Simulation summary

Al4Te4BrClI2 in P1 was studied in evGW0@r²SCAN, where its calculated energy band gap equals 3.41 eV.

In4BiN3 in P-43m was studied in PET-OMAD-S (machine-learned potential), where its bulk modulus equals 88 GPa.

Within r2SCAN meta-GGA, Ta6O in C2/m (at 5 GPa) is found to have a mean atomic volume of 15.9 Å³/atom.

Sc3InO6 in R-3 was studied in DFT (PBEsol) (remark: doubtful), where its hole conductivity effective mass (directional harmonic mean) equals 2.502 m0.

Within PET-OMat-S (machine-learned potential), CuIn3P2S2 in P-4m2 is found to have a bulk modulus of 61 GPa.

Within r2SCAN meta-GGA, GaAl5N5Sb in P3m1 is found to have a formation energy from the elements of -1.11 eV per atom.

TaPt in P4/mmm was studied in r2SCAN meta-GGA, where its density of states N(E) averaged over approximately E_F ± 0.4 eV equals 0.535 states/eV per atom and its highest zone-center phonon frequency of the computed cell equals 200.8 cm^-1.

TaTiWMo in F-43m was studied in DFT (PBEsol), where its bulk modulus equals 223 GPa.

Within DFT (PBEsol), LaCu2Ag3 in P6/mmm (same cell size and shape as LaPt2Ag3) is found to have a density of states N(E) averaged over approximately E_F ± 0.2 eV of 0.534 states/eV per atom, a free-carrier plasma energy averaged over all directions of 4.684 eV, an in-plane Drude plasma frequency of 3.485 eV, a Drude plasma frequency for light polarized along c of 6.444 eV, a ρ_0λ averaged over transport directions of 14.56 10⁻¹⁶ Ω m² and a basal-plane ρλ of 23.56 10⁻¹⁶ Ω m².

ScAgOSe in P4/nmm was studied in DFT (PBEsol) (remark: doubtful: the cell is unstable against strain in DFT), where its single-crystal elastic constant C11 equals 106.6 GPa, its single-crystal elastic constant C12 equals 156.9 GPa, its single-crystal elastic constant C13 equals 54.58 GPa, its single-crystal elastic constant C33 equals 137.2 GPa and its single-crystal elastic constant C44 equals 14.28 GPa.

As measured, In0.5Al0.5P (zincblende random alloy, F-43m) has a smallest direct gap of 2.6 eV (film, low-temperature optical absorption). InAlP2 in R3m (under biaxial strain of +1% in the (11-20) plane) was studied in M11, where its calculated smallest direct gap equals 6.861 eV.

Within DFT-LDA, Ra2YMoO6 in Fm-3m (under biaxial strain of +1.5% in the (001) plane) is found to have a density of states N(E) averaged over approximately E_F ± 0.2 eV of 0.371 states/eV per atom.